tetragonal CaAgS2 (P4/mmm)
functional: PBEsol
average volume per atom: 20.0 Å^3/atom

orthorhombic YBiO2Se (Cmcm)
functional: HSE06
average volume per atom: 17.9 Å^3/atom

monoclinic RhCuAl4 (C2/m)
functional: r2SCAN
average volume per atom: 14.0 Å^3/atom

Ba3As2S8 (P-3m1), -1.5% biaxial strain in the (0001) plane
functional: PBEsol
average volume per atom: 25.0 Å^3/atom

Ga3Al4BN8 (P3m1)
functional: r2SCAN
average volume per atom: 10.3 Å^3/atom

TaVCo2 (P21/m)
functional: MACE-MPA-0 (machine-learned potential)
average volume per atom: 13.1 Å^3/atom

orthorhombic Nb5B6 (Cmmm), +0.5% [010] uniaxial strain
functional: PBEsol
average volume per atom: 10.6 Å^3/atom

monoclinic Hg5ZnS4TeSe (Pm)
functional: GAM
average volume per atom: 29.3 Å^3/atom

trigonal Cs2MnF6 (P-3m1), biaxially strained by -2% in the (0001) plane
functional: LDA
average volume per atom: 15.8 Å^3/atom

rhombohedral CdGeO3 (R-3c), at 10 GPa
functional: rSCAN
average volume per atom: 10.0 Å^3/atom
experimental value: CdGeO3 (C2/c) at ambient pressure: volume = 12.98 Å³/atom (diffraction)

trigonal CoPd3Sn4 (P-3m1)
functional: r2SCAN+rVV10
average volume per atom: 19.0 Å^3/atom

ZnGa2SnN4 (Pm)
functional: HISS
average volume per atom: 12.2 Å^3/atom

rhombohedral Ti2CoRuSi2 (R3m)
functional: PBEsol
average volume per atom: 15.2 Å^3/atom

orthorhombic In2GaS (Cmcm), biaxially strained by -1% in the (010) plane
functional: r2SCAN
average volume per atom: 22.1 Å^3/atom

Sr4AuHg3 (Pmm2)
functional: vdW-DF2
average volume per atom: 33.7 Å^3/atom

tetragonal Ni2TlSe2 (I4/mmm)
functional: PET-OMat-S (machine-learned potential)
remark: doubtful: it relaxed to a cell whose proportions differ from the given one's by over 8%
average volume per atom: 20.3 Å^3/atom
experimental value: volume = 20.28 Å³/atom (diffraction)